Calculated properties

formula & space group & system & method & remark & result & lab value \\
\hline
monoclinic InSb2Se4Br & No. 12 & - & MS2 & - & formation enthalpy -0.4 eV per atom & - \\
Bi12TiO20 & I23 & - & PBE0 & - & elastic stiffness coefficient c33 119 GPa; elastic stiffness coefficient c44 18.9 GPa; elastic stiffness coefficient c66 18.9 GPa & C44 = 25 GPa (295 K, piezoelectric resonance) \\
hexagonal BaFe12O19 & No. 194 & - & revPBE+D3 & D3 may have made this false & calculated band gap E_g 0.0 eV & - \\
CsOs2O6 & Fd-3m & - & PBE0 & - & formation enthalpy -1.1 eV per atom & - \\
iron pyrite (FeS2) & - & - & HSE06 & - & lattice constant a 5.422 Å & a = 5.417 Å (diffraction) \\
cubic SrTiO3 & No. 221 & on the r2SCAN+rVV10 structure & r2SCAN & - & high-frequency dielectric constant ε_∞ 5.63 & electronic permittivity = 5.2 (perovskite) \\
cubic Y2O3 & - & - & rVV10 & - & calculated band gap E_g 3.8 eV & band gap = 5.6 eV (approximate value) \\
inverse spinel MgIn2S4 & No. 74 & - & AM05 & - & mean atomic volume 22 Å^3/atom & MgIn2S4 (Fd-3m): volume = 21.80 Å³/atom (diffraction) \\
rock-salt YbP & - & - & HSE06+D3 & - & lattice constant a 5.475 Å & a = 5.551 Å (diffraction) \\
monoclinic Na2In2SiS6 & No. 9 & on the r2SCAN structure & HSE06 with spin-orbit coupling & - & calculated minimum direct band gap 3.46 eV & band gap = 3.27 eV (monoclinic) \\
tetragonal Tl6SI4 & No. 128 & - & MS2 & - & calculated band gap E_g 1.6 eV & band gap = 2.04 eV \\
MgAl2O4 spinel & - & - & PBE & the highest of several & ν_LO(Γ) 813 cm-1 & - \\
CaC2-type LaC2 & - & - & PET-OMat (a learned potential that was trained on PBE), at its own relaxed structure and not DFT's & - & formation enthalpy -0.2 eV per atom & formation enthalpy = -17 kcal/mol (298 K) \\
trigonal Cs2HfF6 & No. 164 & - & r2SCAN+D4 & without LO-TO splitting & highest-frequency Γ mode without LO–TO splitting 582 cm-1 & - \\
alpha-Mg3Bi2 & No. 164 & - & HSE06, corrected for spin-orbit coupling & - & formation enthalpy -0.3 eV per atom & formation enthalpy = -36.5 kcal/mol \\
tetragonal Ba2Cu3O4Cl2 & No. 139 & - & RPBE & in its own antiferromagnetic order & total magnetic moment per atom 0.0 Bohr magnetons per atom & - \\
tetragonal Na2ZnGe2Se6 & No. 140 & - & revPBE & - & mean atomic volume 29 Å^3/atom & volume = 25.62 Å³/atom (293 K, diffraction) \\
hexagonal Bi3(TeO6)(BO3) & No. 173 & - & HSE06 & - & calculated minimum direct band gap 4.24 eV & - \\
ScPd & Pm-3m & - & r2SCAN & - & cohesion energy 4.97 eV per atom & - \\
YIG (Y3Fe5O12) & - & - & r2SCANh & - & formation enthalpy -2.6 eV per atom & formation enthalpy = -4980 kJ/mol, or -2.58 eV/atom (cubic garnet, powder, 298 K, oxide melt drop solution calorimetry) \\
HgIn2Se4 & I-4 & - & AM05 & - & formation enthalpy -0.5 eV per atom & - \\
TiNi austenite & - & - & HSE06 & - & incompressibility 154 GPa & bulk modulus = 140 GPa (B2) \\
monoclinic LiAlSi2O6 & No. 15 & - & HSEsol & - & mean atomic volume 10 Å^3/atom & volume = 9.71 Å³/atom (293 K, diffraction) \\
calcite CaCO3 & R-3c & - & B3LYP & - & low-frequency dielectric constant 8 & static permittivity = 8 (calcite) \\